DFT results

α-GeSe (space group Pnma), -2% biaxial strain in the (100) plane; GLLB-SC; calculated band gap 1.01 eV; vs experiment: unstrained GeSe (Pnma): band gap = 1.0 eV (single crystal, optical absorption)
CuAlTe2, sheet, +3% uniaxial strain in its plane, at right angles to a shortest lattice vector; HSEsol; calculated smallest direct gap 1.675 eV
trigonal CuCrS2 (space group P-3m1); DFT (PBE); ΔEf -0.45 eV/atom
monoclinic Be3ZnO3Se (space group Pm), -1.5% uniaxial strain along [100]; DFT (PBEsol); longest Se–neighbour distance in the first coordination sphere 2.648 Å; average lateral strain 0.406 %